Calculated properties

DFT (r2SCAN) gives NaFeGeO4 (Pnma) a mean atomic volume of 10 Å3/atom.
r²SCAN+rVV10 predicts that Ge<sub>3</sub>As<sub>6</sub>S (No. 12) has a mean atomic volume of 25 Å3/atom.
DFT (r2SCAN) gives Rh<sub>6</sub>MnSc<sub>4</sub>Si<sub>6</sub> (No. 229) a mean atomic volume of 15 Å3/atom.
DFT (r2SCAN) predicts that Al<sub>4</sub>Ni<sub>3</sub> (No. 65) has a mean atomic volume of 13 Å3/atom.
DFT (r2SCAN) predicts that Co<sub>2</sub>MnO<sub>6</sub>H (No. 31) has a mean atomic volume of 8 Å3/atom.
In the lab, GaTlSe2 (I4/mcm) shows a volume of 26.01 Å³/atom (diffraction). r²SCAN+rVV10 gives GaTlSe<sub>2</sub> (No. 140) a mean atomic volume of 26 Å3/atom.
DFT (r2SCAN) predicts that Ga<sub>2</sub>TeF<sub>4</sub> (No. 14) has a mean atomic volume of 18 Å3/atom.
DFT (r2SCAN) predicts that YRu2O5 (Pnma) has a mean atomic volume of 11 Å3/atom.